GFN1-xTB (tight binding) run on 4H-Ge, +2.4% (0001) biaxial strain, out-of-plane dimension fixed (remark: without LO-TO splitting) finished: highest zone-center phonon frequency = 204 cm⁻¹ [experiment: unstrained Ge (diamond type, Fd-3m): highest zone-centre phonon = 301 cm⁻¹ (Raman scattering)]
GFN1-xTB (tight binding) run on ordered InP₀.₅As₀.₅ (P-4m2), uniaxially strained by +2.25% along [001] (remark: without LO-TO splitting) finished: highest zone-center phonon frequency = 323 cm⁻¹
MACE-MPA-0 (machine-learned potential) run on ordered Sb₀.₅As₂.₅Ga₂ (Cm) (remark: without LO-TO splitting) finished: highest zone-center phonon frequency = 250 cm⁻¹
vdW-DF-cx run on Zn₂MgO₃ (P3m1), (0001) biaxial strain, ε = +1.5% (remark: without LO-TO splitting) finished: highest zone-center phonon frequency = 576 cm⁻¹
MACE-MPA-0 (machine-learned potential) run on In2BP2As (Imm2) (remark: without LO-TO splitting) finished: highest zone-center phonon frequency = 500 cm⁻¹
PET-OMAD-S (machine-learned potential) run on Rb₄Sb₃Br₃ (Cm) (remark: without LO-TO splitting) finished: highest zone-center phonon frequency = 210 cm⁻¹
SCAN run on PbMgN₂ (P3m1), under 12 GPa (remark: without LO-TO splitting) finished: highest zone-center phonon frequency = 629 cm⁻¹
MACE-MPA-0 (machine-learned potential) run on CuNiCo (I4mm) (remark: without LO-TO splitting) finished: highest zone-center phonon frequency = 233 cm⁻¹
DFT-PBEsol run on C, sheet, +2% uniaxial strain in its plane, at right angles to a shortest lattice vector (remark: doubtful; without LO-TO splitting) finished: highest zone-center phonon frequency = 1557 cm⁻¹
DFT-PBEsol run on rock-salt AgBr (Fm-3m) (remark: without LO-TO splitting) finished: highest zone-center phonon frequency = 89 cm⁻¹ [experiment: highest zone-centre phonon = 79 cm⁻¹ (290 K, far-infrared reflection)]
PET-MAD-S 1.6 (machine-learned potential) run on Al₂PtRh (P4/mmm), -2.25% (001) biaxial strain, out-of-plane dimension fixed (remark: without LO-TO splitting) finished: highest zone-center phonon frequency = 420 cm⁻¹
MACE-MPA-0 (machine-learned potential) run on ordered In₀.₅GaAl₀.₅O₃ (R3) (remark: without LO-TO splitting) finished: highest zone-center phonon frequency = 644 cm⁻¹
DFT-PBE run on CuCo₂ (P-3m1) (remark: without LO-TO splitting) finished: highest zone-center phonon frequency = 282 cm⁻¹
PET-OMat-S (machine-learned potential) run on Fe9Pt2Co (P4/mmm) (remark: without LO-TO splitting) finished: highest zone-center phonon frequency = 277 cm⁻¹
PET-OMat-S (machine-learned potential) run on W3Mn (R-3m) (remark: without LO-TO splitting) finished: highest zone-center phonon frequency = 234 cm⁻¹
rev-vdW-DF2 run on 1T-SnSe₂, (0001) biaxial strain, ε = +3% (remark: without LO-TO splitting) finished: highest zone-center phonon frequency = 211 cm⁻¹
PW91 run on willemite-II Si3N4 (I-43d), at 16 GPa (remark: without LO-TO splitting) finished: highest zone-center phonon frequency = 978 cm⁻¹ [experiment: Si3N4 (P63/m) at ambient pressure: highest zone-centre phonon = 1047 cm⁻¹ (Raman)]
MACE-MPA-0 (machine-learned potential) run on CuTi (P-6m2) (remark: without LO-TO splitting) finished: highest zone-center phonon frequency = 226 cm⁻¹
SevenNet-0 (machine-learned potential) run on In6GaSb7 (R3m) (remark: without LO-TO splitting) finished: highest zone-center phonon frequency = 162 cm⁻¹
PET-OMAD-S (machine-learned potential) run on Na3As-type Na₃Sb, (0001) biaxial strain, ε = +1.6% (remark: without LO-TO splitting) finished: highest zone-center phonon frequency = 196 cm⁻¹
PET-OMAD-S (machine-learned potential) run on ordered Sc₀.₆In₀.₂Ga₀.₂N (I4mm) (remark: without LO-TO splitting) finished: highest zone-center phonon frequency = 700 cm⁻¹
PET-OMat-S (machine-learned potential) run on CoWHfSi₂ (I-4m2) (remark: without LO-TO splitting) finished: highest zone-center phonon frequency = 517 cm⁻¹
DFT-PBEsol run on HgAs₂O₆ (P-31m) (remark: without LO-TO splitting) finished: highest zone-center phonon frequency = 704 cm⁻¹
rigid-ion Morse (force field) run on Sc₂O₃ (R-3c), uniaxially strained by -2% along [1-100] (remark: without LO-TO splitting) finished: highest zone-center phonon frequency = 766 cm⁻¹ [experiment: unstrained Sc2O3 (Ia-3): highest zone-centre phonon = 669 cm⁻¹ (powder, Raman)]
PET-OMAD-S (machine-learned potential) run on ordered Cd₀.₅Hg₀.₅S (P3m1) (remark: without LO-TO splitting) finished: highest zone-center phonon frequency = 290 cm⁻¹
SevenNet-0 (machine-learned potential) run on ordered Rb₀.₅Na₀.₅HO (Pm), (001) biaxial strain, ε = +2% (remark: without LO-TO splitting) finished: highest zone-center phonon frequency = 3767 cm⁻¹
DFT (LDA) run on BaSrZr2O6 (R3m) (remark: without LO-TO splitting) finished: highest zone-center phonon frequency = 842 cm⁻¹
MACE-MPA-0 (machine-learned potential) run on SnO, sheet, +1.6% biaxial strain in its plane (remark: without LO-TO splitting) finished: highest zone-center phonon frequency = 411 cm⁻¹
PET-OMat-S (machine-learned potential) run on Li3NbS4 (P-43m), +1.5% biaxial strain in the (001) plane (remark: without LO-TO splitting) finished: highest zone-center phonon frequency = 467 cm⁻¹
DFT-PBE run on ordered Sr₀.₅Ca₀.₅ (P4/mmm) (remark: without LO-TO splitting) finished: highest zone-center phonon frequency = 138 cm⁻¹
MACE-MPA-0 (machine-learned potential) run on MnFeCoNi (P3m1) (remark: without LO-TO splitting) finished: highest zone-center phonon frequency = 243 cm⁻¹
PET-OMat-S (machine-learned potential) run on ordered Hf₀.₅Zr₀.₅O₂ (P-4m2), under 6 GPa (remark: without LO-TO splitting) finished: highest zone-center phonon frequency = 658 cm⁻¹